compound  symmetry  theory  remark  result  experimental value
NaLi$_{2}$AsF$_{6}$  R3  DFT-r2SCAN  -  E(VB) − E(VB−1) 1.60 eV  -
CrAl$_{7}$  Fm-3m  DFT-r2SCAN  -  interband contribution to ε$_{2}$ at 0.5 eV 152; interband contribution to ε$_{2}$ at 0.75 eV 83; interband contribution to ε$_{2}$ at 1 eV 58; interband contribution to ε$_{2}$ at 1.25 eV 45; interband contribution to ε$_{2}$ at 1.5 eV 40; interband contribution to ε$_{2}$ at 2 eV 41  -
NiRhAu2  P4mm  DFT-r2SCAN  -  PDOS(E$_{F}$) of nickel 3d orbitals per eV per atom of Ni 0.78; PDOS(E$_{F}$) of rhodium 4d orbitals per eV per atom of Rh 0.95; PDOS(E$_{F}$) of gold 5d orbitals per eV per atom of Au 0.13  -
marcasite CrSb$_{2}$  -  DFT-r2SCAN  -  logarithmic derivative of the magnetic moment with respect to volume 0.93; bulk modulus under hydrostatic loading 66.5 GPa  CrSb2 (I4/mcm): bulk modulus = 77 GPa (synchrotron powder XRD in a diamond anvil cell)
LaNiGa$_{3}$  I4mm  DFT-r2SCAN  metallic, and in good metals electrons carry most of the heat  electronic thermal conductivity from the Wiedemann–Franz law at 300 K 32 W m⁻¹ K⁻¹; B/G 1.90; P-wave velocity V$_{P}$ 4.66 km/s; transverse speed of sound 2.60 km/s; v$_{m}$ 2.89 km/s; T$_{Debye}$ 324 K; glass limit of κ$_{lat}$ 0.78 W m⁻¹ K⁻¹  -
ScCr$_{2}$Te$_{4}$  C2/m  r2SCAN+rVV10  -  density of states at the Fermi level 0.36 per eV per atom  -
Sr$_{2}$ZrVO$_{6}$  P-1  r2SCAN+U  -  minimum vanadium–oxygen bond distance d$_{min}$ 1.87 Å; minimum zirconium–oxygen bond distance d$_{min}$ 2.07 Å; minimum strontium–oxygen bond distance d$_{min}$ 2.61 Å  -
Ca$_{4}$RhPt  C2/c  DFT-r2SCAN  -  mean Bader effective charge Q$_{B}$ of Ca 1.21 e; mean Bader effective charge Q$_{B}$ of Rh -2.19 e; mean Bader effective charge Q$_{B}$ of Pt -2.63 e  -